DFT results

r2SCAN gives C6Ta4TiW [C2/m] (biaxial ε∥ = +2.4%, (100) plane) a volume of 11.2 Å³ per atom.

HSE06 gives In2LaLuO6 [R32] a calculated smallest direct gap of 4.266 eV.

HSE06@PBE predicts that SSeZn2 [Pmn2_1] (biaxial ε∥ = +0.8%, (010) plane) has a calculated band gap of 2.60 eV.

PBE gives As2B3In2N3 [Cm] (pressure: 5 GPa) a density of states within about 0.2 eV of the Fermi level of 0.156 states/eV per atom.

PBEsol gives Fe3Co4PtPd4 [Pmm2] a density of 11.19 g/cm³, a mean distance to the nearest neighbour of 2.588 Å, a lattice constant a of 3.715 Å, a lattice constant b of 3.719 Å, a lattice constant c of 10.99 Å and a mean distance from the Pd site to its 12 nearest neighbours of 2.621 Å.

Experiment gives FeO3Ti (R-3) an ordered moment of 4 μB (ilmenite, for Fe). revTPSS gives ilmenite FeO3Ti a density of states within about 0.2 eV of the Fermi level of 0.312 states/eV per atom, a spin polarisation near the Fermi level of -100 % and a largest spin moment on one atom of 3.602 μB.

AM05 predicts that HfO4W [P4/mmm] has a density of states within about 0.2 eV of the Fermi level of 0.701 states/eV per atom.

In the lab, AlO3Sc (perovskite, Pnma) shows a longitudinal speed of sound of 10.08 km/s (isotropic aggregate) and a transverse speed of sound of 5.72 km/s (isotropic aggregate). rigid-ion Morse (force field) gives AlO3Sc [R3c] an elastic constant C44 of 95.67 GPa, a Poisson's ratio (Hill average) of 0.285, a longitudinal speed of sound in a polycrystal of 9.434 km/s, a transverse speed of sound in a polycrystal of 5.174 km/s and an elastic Debye temperature of 796.1 K.

PBE gives B2Cu3Fe2Pd5 [F-43m] a largest spin moment on one atom of 2.540 μB.

PBE gives B2CoFe [P2_1/m] (uniaxial strain ε = +2% along [100]) a density of states within about 0.2 eV of the Fermi level of 0.641 states/eV per atom, a spin polarisation near the Fermi level of -66.95 %, a largest spin moment on one atom of 1.113 μB, an energy relative to the unstrained cell of 2.940 meV/atom and a uniaxial stress, positive in tension of 5.988 GPa.

PBE predicts that HfZr [P-6m2] (pressure: 3 GPa) has a lattice constant a of 3.185 Å, a lattice constant c of 5.083 Å, a density of 10.03 g/cm³, a mean distance to the nearest neighbour of 3.137 Å, a shortest distance from Zr to its first shell of neighbours of 3.137 Å and a longest distance from Zr to its first shell of neighbours of 3.185 Å.

Experimentally, unstrained Se2W (2H, P63/mmc) has a = 3.286 Å. Experimentally, unstrained Se2W (P63/mmc) has a density of 9.2 g/cm³. PBE+D3(BJ) predicts that 2H-Se2W [P6_3/mmc] (biaxial ε∥ = +1.2%, (0001) plane) has a lattice constant a of 3.317 Å, a lattice constant c of 12.71 Å, a density of 9.371 g/cm³, a mean distance to the nearest neighbour of 2.541 Å, a shortest distance from Se to its first shell of neighbours of 2.541 Å and a longest distance from Se to its first shell of neighbours of 2.541 Å.

Measurements on BaO3Ti (Amm2) find a volume of 12.87 Å³/atom (diffraction). AM05 predicts that BaO3Ti [Amm2] has a volume of 12.9 Å³ per atom.

PBEsol predicts that Al2GaIn3Sb6 [Cm] (biaxial ε∥ = +0.8%, (100) plane) has a lattice constant a of 14.82 Å, a lattice constant b of 4.521 Å, a lattice constant c of 12.75 Å, a density of 5.164 g/cm³, a mean distance to the nearest neighbour of 2.707 Å and a shortest distance from Ga to its first shell of neighbours of 2.652 Å.

As measured, O3SrTi (I4/mcm) has a volume of 11.84 Å³/atom (diffraction). rigid-ion Morse (force field) predicts that tetragonal O3SrTi [I4/mcm] (remark: doubtful) has a volume of 12.1 Å³ per atom.

r2SCAN+D3(BJ) gives NbS4Te4W3 [P3m1] (biaxial ε∥ = +1.2%, (0001) plane) an energy relative to the unstrained cell of 3.776 meV/atom and a mean in-plane stress, positive in tension of 2.437 GPa.

HSE06@PBE gives CdMgP4Sn2 [I-4] a calculated smallest direct gap of 1.633 eV.

GW (G0W0 from PBE) predicts that Al2PSb [P3m1] (uniaxial strain ε = -1% along [11-20]) has a calculated band gap of 1.03 eV.

GFN1-xTB (tight binding) predicts that Mo3ReS8 [Imm2] (uniaxial strain ε = -2.4% along [100]) (remark: doubtful: it relaxed to a cell whose proportions differ from the given one's by over 8%) has a density of states within about 0.4 eV of the Fermi level of 0.238 states/eV per atom, an energy relative to the unstrained cell of 3.552 meV/atom and a uniaxial stress, positive in tension of -2.607 GPa.

HSE06@PBE gives GeMg2O6Sn [R3] (uniaxial strain ε = +1% along [11-20]) a calculated band gap of 4.60 eV.

GFN1-xTB (tight binding) gives MoRu11 [Pmm2] (uniaxial strain ε = +1% along [100]) a volume of 14.6 Å³ per atom.

PBE gives MgO7Si2Sn [C2] (remark: doubtful) a hole mass (harmonic mean over directions) of 2.343 m_e.

PBE predicts that FeLa2O6Sc [P4/mmm] (pressure: 10 GPa) has a density of states within about 0.2 eV of the Fermi level of 0.385 states/eV per atom and a spin polarisation near the Fermi level of -78.38 %.

SevenNet-0 (machine-learned potential) gives Ca2H3O6P [P-62m] a volume of 10.8 Å³ per atom.

PET-MAD-S 1.6 (machine-learned potential) gives SSn3Te2 [I4/mmm] a volume of 30.1 Å³ per atom.

PBE+U predicts that CuF11MnTi2 [C2/m] has a formation energy of -3.22 eV per atom.

rigid-ion Morse (force field) gives AlO4ScZn [R3m] (biaxial ε∥ = -1%, (0001) plane) a lowest optical phonon at the zone centre (negative if imaginary) of 126.8 cm⁻¹.

PBEsol gives Cu2InO4Sc [C2/m] (biaxial ε∥ = +3.6%, (100) plane) an energy relative to the unstrained cell of 18.46 meV/atom and a mean in-plane stress, positive in tension of 6.189 GPa.

PBE+D3(BJ) gives a 2D form of As2S3 an ionization potential of 5.43 eV.

PBEsol predicts that NiAg2Al5 [Pmm2] (+2.4% biaxial strain in the (001) plane) has a volume of 15.6 Å³ per atom.

LDA predicts that m-Li2O3Zr has a volume of 9.7 Å³ per atom.

HSE06@PBE gives α-BrSe (biaxial ε∥ = +1.6%, (010) plane) a calculated smallest direct gap of 2.194 eV.